Computed values

Formula	Symmetry	System	Functional	Remark	Result	expt.
Mo2WS2Se2Te2	P3m1, #156	-	DFT-LDA	doubtful: so small a gap may close between the k-points	calculated VBM–CBM gap 0.0 eV	-
Ti4Zr2NbHfAs4	Amm2, #38	-	HSEsol	-	density of electronic states g(E) within roughly 0.4 eV on either side of the Fermi level 0.436 states/eV per atom	-
Al5ZnHf6	Cmmm, #65	-	BEEF-vdW	-	density of electronic states g(E) within roughly 0.4 eV on either side of the Fermi level 0.743 states/eV per atom	-
ordered Zn0.5Hg0.5S0.5Se0.5	P3m1, #156	-1.5% biaxial strain in the (10-10) plane	DFT (r2SCAN)	without LO-TO splitting	maximum zone-center phonon frequency (no LO-TO splitting) 307 cm^-1	-
Ni3Mn3Fe	R3m, #160	-	DFT (r2SCAN)	-	a-axis lattice constant 2.442 Å; c-axis lattice parameter 42.08 Å; theoretical density 9.095 g cm⁻³; mean nearest-neighbour distance 2.396 Å; minimum first-shell distance around Fe 2.349 Å; maximum first-shell bond length around iron 2.494 Å	-
ordered Sn0.125Si0.875C	R3m, #160	+2% biaxial strain in the (0001) plane, other dimensions held	GFN1-xTB (tight binding)	-	orientationally averaged effective hole mass (harmonic average) 1.105 m0	-
Mo3Se2S2Te2	Cm, #8	at 1.5 GPa	r²SCAN+rVV10	-	a-axis lattice constant 13.08 Å; unit-cell edge length b 3.324 Å; c-axis lattice parameter 10.05 Å; theoretical density 6.847 g cm⁻³; mean nearest-neighbour distance 2.499 Å; minimum first-shell distance around S 2.406 Å	-
2H-CuScO2	P63/mmc, #194	+1.5% uniaxial strain along [0001]	DFT (r2SCAN)	-	mean atomic volume 13 A^3/atom	unstrained CuScO2 (P63/mmc): volume 12.78 Å³/atom (200 K, diffraction)
Co3YB2	P6/mmm, #191	-	DFT (r2SCAN)	-	mean atomic volume 11 A^3/atom	volume 11.11 Å³/atom (diffraction)
In2GaFe3	P4/mmm, #123	-	DFT-LDA	doubtful: it relaxed to a cell whose proportions differ from the given one's by over 8%	bulk modulus B0 143 GPa	-
ordered MgHfPt2Sb0.5As1.5	C2, #5	-2.4% biaxial strain in the (001) plane, other dimensions held	DFT (r2SCAN)	-	strain energy Es 21.84 meV atom⁻¹; average in-plane stress (tensile positive) -7.882 GPa	-
SiGa	I-4m2, #119	-	PET-OMat-S (machine-learned potential)	-	E_form 0.3 eV atom⁻¹	-
VNb2TaN4	Pmm2, #25	+1% biaxial strain in the (001) plane	DFT (PBEsol)	-	mean atomic volume 10 A^3/atom	-
In2YKCl6	R3, #146	+1.5% shear strain between [1-100] and [0001]	DD-RSH-CAM	-	calculated smallest direct gap 5.938 eV	-
ordered Ga0.2Al0.8As	I-4m2, #119	-	DFT (r2SCAN)	-	calculated VBM–CBM gap 1.8 eV	-
Hg5PbS6	P3m1, #156	-	DFT (PBEsol)	doubtful	E_form -0.2 eV atom⁻¹	-